When PdIrBa2O6 in Fm-3m is calculated with PET-OMat-S (machine-learned potential) (remark: not the ground state), the average volume per atom is 14.2 Å³/atom.
When TiSi2 (Fddd) is measured, the volume is 14.14 Å³/atom (diffraction). When titanium disilicide in P6_422 is calculated with PBEsol, the average volume per atom is 13.8 Å³/atom.
We ran PBEsol on ZnSr2Te2F2 in P-4m2 ((100) plane strained biaxially by +3.6%) and found that its average volume per atom is 24.5 Å³/atom.
We ran BLYP on GaHg2AgS4 in I-42m and found that its average volume per atom is 26.5 Å³/atom.
We ran r2SCAN on AlBNP in Pmm2 (+1.2% uniaxial strain along [001]) and found that its average volume per atom is 11.2 Å³/atom.
We ran PBEsol on Co2SbAsS2 in P2_1 (+1% uniaxial strain parallel to [001]) and found that its average volume per atom is 15.0 Å³/atom.
When MoLuN3 in Ama2 is calculated with PET-MAD-S 1.6 (machine-learned potential), the average volume per atom is 14.1 Å³/atom.
We ran LDA on RbHO in Cmc2_1 and found that its average volume per atom is 14.1 Å³/atom.